Computed values

Compound	Symmetry	System	Functional	Remark	Result	observed
rhombohedral LaAlO3	#167	interstitial H next to a Ca atom occupying a La lattice site	HSE06	-	binding energy (positive if they attract) (Fermi level at the valence band's top) 0.24 eV; binding energy (positive if they attract) (Fermi level at mid-gap) 0.46 eV; binding energy (positive if they attract) (Fermi level at the conduction band's bottom) -0.08 eV	-
Ba2InGaO5	#74	F atom occupying an O lattice site, 8g (0.25, 0.01, 0.25), in the defect's most favourable growth limit	r²SCAN with HSE06 band edges	further charges may be stable	formation energy with Fermi level in mid gap -0.12 eV	-
Cr3Ni4Rh4	#71	-	r2SCAN	-	mean Bader basin volume (Cr) 9.9 Å³; mean Bader basin volume (Ni) 11.2 Å³; mean Bader basin volume (Rh) 15.5 Å³	-
Bi2IrO6	#7	-	r2SCAN	-	net spin moment (with spin-orbit coupling) 0.37 μB per formula unit	-
NaBC6H3F5	#4	conduction electrons	HSE06 + SOC	-	Seebeck coefficient at 600 K (doping 1e+21 per cm³) -34 μV/K	-
Pt5CdP	#123	-	r2SCAN	-	permittivity at 633 nm (ε1) -0.83	-
Fe(SeO4)F	#15	-	r²SCAN+U	-	rms displacement at 298 K (Fe, a) 0.075 Å; rms displacement at 298 K (Fe, b) 0.095 Å; rms displacement at 298 K (Fe, c) 0.071 Å; rms displacement at 298 K (Se, a) 0.071 Å; rms displacement at 298 K (Se, b) 0.081 Å; rms displacement at 298 K (Se, c) 0.081 Å	-
Nb6VFe	#139	-	r²SCAN + SOC	-	orbital moments (spins along [110], Fe) 0.045 μB; orbital moments (spins along c, Fe) 0.044 μB	-
Cu2HgSnTe2S2	#42	-	r²SCAN+rVV10	-	rms displacement at 298 K (Sn, a) 0.110 Å; rms displacement at 298 K (Sn, b) 0.119 Å; rms displacement at 298 K (Sn, c) 0.105 Å; rms displacement at 298 K (Te, a) 0.116 Å; rms displacement at 298 K (Te, b) 0.132 Å; rms displacement at 298 K (Te, c) 0.111 Å	-
LaAuTe2	Pbcm	197Au Mössbauer spectrum	r²SCAN+rVV10	-	quadrupole splitting (Au) 4.07 mm/s; field gradient Vzz (Au) 37.6 ×10²¹ V/m²; field gradient's asymmetry (Au) 0.36	-
LiPrO2	P21/c	Pr on Li's site	HSE06	4f levels left out	transition level below conduction band (-1/-2) 0.13 eV	-
marcasite-type FeSe2	#58	p-type carriers	HSE06 + SOC	-	Seebeck coefficient at 900 K (doping 1e+18 per cm³) 619 μV/K; Seebeck coefficient at 900 K (doping 1e+19 per cm³) 421 μV/K; Seebeck coefficient at 900 K (doping 1e+20 per cm³) 231 μV/K; Seebeck coefficient at 900 K (doping 1e+21 per cm³) 89 μV/K	-
ErNiNpO6	#163	-	r²SCAN+U	4f levels left out	formation energy with spin-orbit coupling -2.823 eV/atom	-
La6Mg2Ag	C2/m	-	r2SCAN	-	field gradient Vzz (Mg) 0.81 ×10²¹ V/m²; field gradient's asymmetry (Mg) 0.12; quadrupole coupling size (Mg) 3.88 MHz; highest NQR line (Mg) 1.16 MHz; field gradient Vzz (Ag) 2.73 ×10²¹ V/m²; field gradient's asymmetry (Ag) 0.37	-
Mn2NiIr	#119	iridium-193 Mössbauer spectra	r2SCAN	-	quadrupole splitting (Ir) -0.80 mm/s; field gradient Vzz (Ir) -5.03 ×10²¹ V/m²; field gradient's asymmetry (Ir) 0.43	-
NaAu(SO4)2	P21/c	197Au Mössbauer spectrum	r2SCAN	-	quadrupole splitting (Au) -0.98 mm/s; field gradient Vzz (Au) -8.72 ×10²¹ V/m²; field gradient's asymmetry (Au) 0.61	-
Cu2NiBr8	P-1	-	r²SCAN+U+rVV10 shifted to the HSE06 gap	-	calculated onset above band gap 0.08 eV; onset of direct absorption at 10 per μm 1.85 eV; direct absorption at 589 nm 23 per μm; efficiency of an ideal solar cell 0.5 μm thick by direct absorption 26.6 %	-
rhombohedral GeTe	-	-	optB86b-vdW	-	isotropic shear modulus 27.9 GPa; isotropic Young's modulus 67.1 GPa; isotropic Poisson's ratio 0.201; elastic constant C11 94.6 GPa; elastic constant C12 17.6 GPa; elastic constant C13 22.0 GPa	shear modulus = 23.4 GPa (ultrasonic pulse-echo time of flight), Young's modulus = 58.5 GPa (rhombohedral, ceramic, 300 K, derived from ultrasonic sound velocities), Poisson's ratio = 0.27 (resonant ultrasound spectroscopy at room temperature)
MgZnTe2	#8	-	r²SCAN+rVV10	-	rms displacement along one axis at 0 K (Mg) 0.063 Å; rms displacement along one axis at 0 K (Zn) 0.052 Å; rms displacement along one axis at 0 K (Te) 0.042 Å	-
NaGdMo2O8	#82	-	r²SCAN + SOC	-	orbital moments (spins along c, Gd) 0.014 μB; orbital moments (spins along a, Gd) 0.014 μB	-
TaVO5	#14	p-type carriers	r²SCAN + SOC	-	highest power factor over relaxation time (900 K) 21 ×10¹⁰ W/(m K² s)	-
Ca3Al2O6	#139	Si atom occupying an Al lattice site, in the growth environment that most promotes this defect	r²SCAN with HSE06 band edges	-	formation energy with Fermi level in mid gap 0.19 eV	-
Gd4IrCd	F-43m	-	r2SCAN	-	field gradient Vzz (Ir) 26.8 ×10²¹ V/m²; field gradient's asymmetry (Ir) 0.14; quadrupole coupling size (Ir) 528 MHz; highest NQR line (Ir) 265 MHz	-
Cs5IrO6	#12	iridium-193 Mössbauer spectra	r2SCAN	-	quadrupole splitting (Ir) -2.34 mm/s; field gradient Vzz (Ir) -14.9 ×10²¹ V/m²; field gradient's asymmetry (Ir) 0.33	-